First-principles data

At the LDA level, BaIr2Sb2 [I4/mmm] shows a softest optical mode frequency at q = 0 (negative if unstable) of 72.72 cm-1.
According to rVV10, 2H-tungsten diselenide [P6₃/mmc] has a softest optical mode frequency at q = 0 (negative if unstable) of 20.92 cm-1, an isotropic average of the lattice thermal conductivity tensor at 300 K of 30.92 W/(m·K), a κL perpendicular to c at 300 K of 44.99 W/(m·K) and a κl,avg (300 K, no isotope scattering) of 33.05 W/(m·K). In the lab, it shows a thermal conductivity of 40 W/(m K) (in the basal plane, 295 K, time-domain thermoreflectance).
According to HISS, ordered AgI₀.₂₅Cl₀.₂₅Br₀.₅ [I-4] has a softest optical mode frequency at q = 0 (negative if unstable) of 26.33 cm-1.
At the PET-OMat-S (machine-learned potential) level, PbSi₃Ge₄ [P3m1] shows a softest optical mode frequency at q = 0 (negative if unstable) of 32.84 cm-1.
According to HSE06, ScAgPdIn [I-4m2] (in the unit cell of ScIrPdIn) has a softest optical mode frequency at q = 0 (negative if unstable) of 113.0 cm-1.
According to PBEsol, ScIn2AlN4 [Cmmm] has a softest optical mode frequency at q = 0 (negative if unstable) of 104.3 cm-1.
According to SevenNet-0+D3(BJ) (machine-learned potential), SnBr2I2 [C2/c] has a softest optical mode frequency at q = 0 (negative if unstable) of 20.54 cm-1.
According to PET-MAD-S 1.6+D3(BJ) (machine-learned potential), 3R-MoS2 [R3m] (at 4 GPa) has a softest optical mode frequency at q = 0 (negative if unstable) of 274.3 cm-1.
According to r²SCAN, Na2Hf2O5 [C2/m] has a softest optical mode frequency at q = 0 (negative if unstable) of 33.87 cm-1, an average ε∞ of 2.904 and a zero-frequency electronic refractive index (directional average) of 1.704.
According to PBEsol, Cd₂ZnO₃ [Cc] (at 5 gigapascals) has a softest optical mode frequency at q = 0 (negative if unstable) of 40.02 cm-1.
At the PBEsol level, ZnCdO2 [P4/mmm] (+3.6% uniaxial strain along [001]) shows a softest optical mode frequency at q = 0 (negative if unstable) of -172.1 cm-1.
At the PBEsol level, Sr₂PtO₄ [Imma] shows a softest optical mode frequency at q = 0 (negative if unstable) of 71.70 cm-1.